[r²SCAN] Al4 In1 Sb5 (No. 44), ε_biax = +1.5% in the (001) plane: static dielectric constant = 12.7
[r²SCAN] Ge1 Lu2 Mg1 O6 (No. 146), ε_biax = +2.4% in the (0001) plane: static dielectric constant = 15.3
[GGA-PBEsol] Rb2AcBiS4 (P2/m), at 6 GPa: static dielectric constant = 19.2
[r²SCAN] Mg5 O1 Te4 (No. 119): static dielectric constant = 9.6
[LDA] cubic CaSiO3 perovskite (Pm-3m), +2% uniaxial strain along [001], other dimensions held: static dielectric constant = 23.4; vs experiment: unstrained CaSiO3 (wollastonite, P-1): static permittivity 6
[GGA-PBEsol] Ag2ZnSiS4 (Pc), +3% biaxial strain in the (010) plane: static dielectric constant = 10.0
[GGA-PBEsol] Al2 As3 Ga1 (No. 31) (remark: doubtful): static dielectric constant = 12.7
[r2SCAN+D3(BJ)-ATM] Mg1 O7 Sb2 Zn1 (No. 5): static dielectric constant = 10.6
[GAM] O4 Sr1 Y2 (No. 227): static dielectric constant = 15.9; vs experiment: O4 Sr1 Y2 (Pnma): static permittivity 15.4 (polycrystal, microwave measurement at 11 GHz)
[r²SCAN] SrSiO3 (Pm-3m), at 5 GPa: static dielectric constant = 17.8; vs experiment: SrSiO3 (C2/c) at ambient pressure: static permittivity 7 (approximate value)
[r²SCAN] La1 Na1 O1 Se1 (No. 129), same cell size and shape as LaAgOSe: static dielectric constant = 14.4
[r²SCAN] MgZnSSe (R3m), +3% biaxial strain in the (10-10) plane: static dielectric constant = 8.4